At the HSE03 level, ZnSnSe2 in Pm shows a calculated largest energy gap near the Fermi level of 0.568 eV and a calculated E_LUMO − E_HOMO of 0.568 eV. According to hybrid DFT (HSE06), trigonal CdHgSSe in P3m1 has a calculated largest energy gap near the Fermi level of 0.775 eV and a calculated E_LUMO − E_HOMO of 0.775 eV. According to revPBE+D3(BJ), Cu replacing Zn in orthorhombic MgZnGeO4 in Imma (1/4 substitution) (remark: doubtful) has a calculated largest energy gap near the Fermi level of 1.220 eV. At the hybrid DFT (HSE06) level, S replacing O (site 9 of 9) in triclinic Na5H7Se4O18 in P-1 (1/18 substitution) shows a calculated largest energy gap near the Fermi level of 4.418 eV and a calculated E_LUMO − E_HOMO of 4.418 eV. At the DFT (LDA) level, As replacing Te (next to 1 Cd and 3 Hg) in monoclinic beryllium cadmium mercury telluride Be2Cd2HgTe5 in Cm (1/15 substitution) shows a calculated largest energy gap near the Fermi level of 0.377 eV and a calculated E_LUMO − E_HOMO of 0.000 eV. As measured, Mg0.25Zn0.75O (alloy, wurtzite, P63mc) has a band gap of 3.8 eV (film, 300 K, optical absorption). At the vdW-DF-C09 level, trigonal ordered Mg0.25Zn0.75O in P3m1 shows a calculated largest energy gap near the Fermi level of 1.312 eV and a calculated E_LUMO − E_HOMO of 1.312 eV. According to HSE06@PBE, rhombohedral GaAlSbAs in R3m has a calculated largest energy gap near the Fermi level of 0.989 eV and a calculated E_LUMO − E_HOMO of 0.989 eV. At the DFT-PBE level, vanadium replacing W in tetragonal ordered Mo0.5W0.5O3 in P4mm (1/4 substitution) shows a calculated largest energy gap near the Fermi level of 0.295 eV and a calculated E_LUMO − E_HOMO of 0.000 eV. According to r²SCAN+rVV10, a neutral Li interstitial defect in orthorhombic sodium iron trifluoride in Cmcm (30-atom host supercell) (remark: doubtful: the cell isn't fully relaxed) has a calculated largest energy gap near the Fermi level of 1.277 eV and a calculated E_LUMO − E_HOMO of 0.000 eV. At the hybrid DFT (HSE06) level, tetragonal Zn4SnSiO8 in I-4 shows a calculated largest energy gap near the Fermi level of 3.610 eV and a calculated E_LUMO − E_HOMO of 3.610 eV. According to DFT-PBE, a neutral Ta-on-Nb antisite in Li2TaNbO6 in R3 (40-atom cell) has a calculated largest energy gap near the Fermi level of 3.565 eV and a calculated E_LUMO − E_HOMO of 3.565 eV. Experimentally, GeO2 (rutile, P42/mnm) has a band gap of 4.6 eV. At the HSE06@PBE level, α-PbO2-type GeO2 in Pbcn shows a calculated largest energy gap near the Fermi level of 3.626 eV and a calculated E_LUMO − E_HOMO of 3.626 eV. At the AM05 level, Pb substituting for Sr in KSrVO4 in Pnma (1 in 4) shows a calculated largest energy gap near the Fermi level of 3.631 eV and a calculated E_LUMO − E_HOMO of 3.631 eV. At the DFT (LDA) level, a neutral Sb vacancy (site 1 of 2) in monoclinic Bi2Sb2STe5 in Cm (30-atom host supercell) shows a calculated largest energy gap near the Fermi level of 0.337 eV and a calculated E_LUMO − E_HOMO of 0.000 eV. Experiment gives unstrained GaN (hexagonal, P63mc) a band gap of 3.5 eV (0 K). According to DFT-PBEsol, orthorhombic gallium nitride in Cmc2_1 (-1.5% biaxial strain in the (11-20) plane) has a calculated largest energy gap near the Fermi level of 1.993 eV and a calculated E_LUMO − E_HOMO of 1.993 eV. According to optB88-vdW, Li4Cl3Br in C2/m (under +3% of biaxial strain in the (001) plane ({311} on the underlying cubic axes)) has a calculated largest energy gap near the Fermi level of 5.529 eV and a calculated E_LUMO − E_HOMO of 5.529 eV. According to hybrid DFT (HSE06), a neutral Te vacancy in rhombohedral SnGeSeTe in R3m (28-atom host supercell) has a calculated largest energy gap near the Fermi level of 0.431 eV and a calculated E_LUMO − E_HOMO of 0.228 eV. In the lab, SnSSe (alloy, P-3m1) shows a band gap of 1.59 eV (nanostructure, diffuse reflectance). According to HSE06@PBE, SnSSe in P3m1 has a calculated largest energy gap near the Fermi level of 1.219 eV and a calculated E_LUMO − E_HOMO of 1.219 eV. According to PBE+D3(BJ), trigonal ordered MoS0.5Se1.5 in P3m1 has a calculated largest energy gap near the Fermi level of 0.672 eV and a calculated E_LUMO − E_HOMO of 0.672 eV. At the DFT-PBEsol level, tetragonal ordered Ge2.5Si0.5N4 in I-4 shows a calculated largest energy gap near the Fermi level of 2.249 eV and a calculated E_LUMO − E_HOMO of 2.249 eV. At the HSE06@PBE level, hexagonal ordered Ge1.5Si1.5N4 in P-6 shows a calculated largest energy gap near the Fermi level of 4.802 eV and a calculated E_LUMO − E_HOMO of 4.802 eV. According to WC, neutral antisite In on the Mg sublattice in rhombohedral magnesium indium aluminum oxide Mg2In3AlO8 in R-3m (28-atom host supercell) has a calculated largest energy gap near the Fermi level of 1.542 eV and a calculated E_LUMO − E_HOMO of 0.000 eV. At the B3LYP level, Ga5Al3N8 in P3m1 shows a calculated largest energy gap near the Fermi level of 4.011 eV and a calculated E_LUMO − E_HOMO of 4.011 eV. Measurements on undoped InGaZnO4 (phase not stated) find a band gap of 3.4 eV. At the PBE+D3(BJ) level, neutral antisite Zn on the In sublattice in orthorhombic IGZO in Imma (28-atom host supercell) shows a calculated largest energy gap near the Fermi level of 1.474 eV and a calculated E_LUMO − E_HOMO of 0.000 eV.